Simulation summary

HfSiC2 (Cm, #8) | SevenNet-0 (machine-learned potential) | volume: 12.9 Å³/atom
zinc-blende InP (F-43m) | PBE+D3(BJ) (remark: without LO-TO splitting) | highest zone-center phonon frequency: 299 cm-1; vs experimental value: highest zone-centre phonon 305 cm⁻¹ (zinc blende, single crystal, 300 K, Raman scattering)
barium boride (BaB6) (Pm-3m, #221) | PET-OMAD-S (machine-learned potential) | volume: 10.9 Å³/atom; vs experimental value: volume 11.11 Å³/atom (diffraction)
GeSiN2O (Cm, #8), -3% uniaxial strain along [010] | PBE (remark: doubtful) | hole mass (harmonic mean over directions): 2.918 m_e
CoPt2RuSi4 (Pm, #6) | LDA (remark: doubtful: it includes the strain energy of another functional's geometry) | formation energy: -0.70 eV/atom
VW2Ge3Si3 (Cm, #8), -4.5% biaxial strain in the (001) plane | PBEsol | volume: 12.9 Å³/atom
Mg2CdZnS4 (P4mm, #99) | MACE-MPA-0 (machine-learned potential) (remark: without LO-TO splitting) | highest zone-center phonon frequency: 301 cm-1
AuCu3Sn4 (P2/m), +0.8% biaxial strain in the (001) plane | PBE | volume: 20.6 Å³/atom
LiAlFe4Se8 (F-43m, #216) | SevenNet-l3i5 (machine-learned potential) | volume: 19.4 Å³/atom
alpha-trisilicon tetranitride, +0.8% biaxial strain in the (11-20) plane | PBE (remark: doubtful) | hole mass (harmonic mean over directions): 1.465 m_e
InGaAl2S6 (P-3m1, #164) | PBE | hole mass (harmonic mean over directions): 0.329 m_e
WTiO4 (Pnc2, #30), -2.4% uniaxial strain along [100] | PBE | density of states within about 0.4 eV of the Fermi level: 0.624 states/eV per atom | energy relative to the unstrained cell: 4.684 meV/atom | uniaxial stress, positive in tension: -6.037 GPa
LiCo2O4 (Imma, #74) | r²SCAN | largest spin moment on one atom: 2.759 μB
YSc6InN8 (Cmmm, #65), +4.5% biaxial strain in the (001) plane, other dimensions held | PET-OMAD-S (machine-learned potential) | energy relative to the unstrained cell: 64.10 meV/atom | mean in-plane stress, positive in tension: 17.62 GPa
Hf3ZrC2N2 (Pm, #6), +1% uniaxial strain along [001] | vdW-DF-cx | density of states within about 0.2 eV of the Fermi level: 0.250 states/eV per atom
CrAlHfN3 (I4mm) | WC | net magnetic moment: 0.40 μB/atom
Li2CdPb (Fm-3m, #225) | PBEsol | bulk modulus: 37 GPa
ordered BiTe0.5Se0.5 (P3m1, #156) | PBE+D3 | calculated band gap: 0.00 eV
LiBi2NbO6 (Pm, #6), +1% biaxial strain in the (010) plane | PBEsol | volume: 16.2 Å³/atom
GeSiS2Se2 (P1, #1), P1 order with 58% unlike pairs | optB88-vdW (remark: doubtful: it includes the strain energy of another functional's geometry) | energy relative to the C2 order with 67% unlike pairs: 1.618 meV/atom
Co2ZrSi2 (I4/mmm, #139), -0.75% uniaxial strain along [110] | SevenNet-0 (machine-learned potential) | energy relative to the unstrained cell: 0.394 meV/atom | uniaxial stress, positive in tension: -1.251 GPa
AgScO2 (R-3m, #166), on the lattice of AgFeO2 | PBEsol | mean distance to the nearest neighbour: 1.991 Å | mean distance from the Sc site to its 6 nearest neighbours: 1.992 Å
ordered Sc0.5Ga0.5N (R-3m, #166), on the lattice of ScAlN2 | PBE | mean electronic relative permittivity: 8.648
chromium monoselenide (CrSe) (P63mc, #186) | PBE | net magnetic moment: 2.00 μB/atom
Ta3WC4 (C2/m, #12), +3% biaxial strain in the (001) plane | r²SCAN | calculated band gap: 0.00 eV
Sc6GaAlC2 (P4/mmm, #123) | PBE+SOC (remark: doubtful) | density of states within about 0.2 eV of the Fermi level: 0.181 states/eV per atom
MnP-type nickel monosilicide (Pnma, #62), -1% biaxial strain in the (001) plane | PBE | volume: 12.1 Å³/atom; vs experimental value: unstrained NiSi (Pnma): volume 12.10 Å³/atom (diffraction)
ordered Mg0.2Zn0.8O (P3m1, #156), P3m1 order with 10% unlike pairs | PBEsol | volume: 11.9 Å³/atom
ZnCuIn4O8 (F-43m, #216) | MACE-MPA-0 (machine-learned potential) | formation energy: -1.50 eV/atom
CdZnSeS (Pmm2, #25), -2% biaxial strain in the (001) plane | PBE | longest distance from Zn to its first shell of neighbours: 2.473 Å | strain normal to the (001) plane: 2.452 %
hexagonal trisodium phosphide (P63/mmc, #194) | PBEsol | volume: 23.1 Å³/atom; vs experimental value: volume 23.32 Å³/atom (165 K, diffraction)
eta carbide (Fe2C), no spin | PBEsol | lattice constant a: 4.387 Å | lattice constant b: 4.286 Å | lattice constant c: 2.817 Å | density: 7.757 g/cm³ | mean distance to the nearest neighbour: 1.886 Å; vs experimental value: Fe2C (Pnnm): a = 4.318 Å (nanostructure, quoted experiment, on the paper's own axes); Fe2C (phase not stated): density 7.185 g/cm³ (X-ray)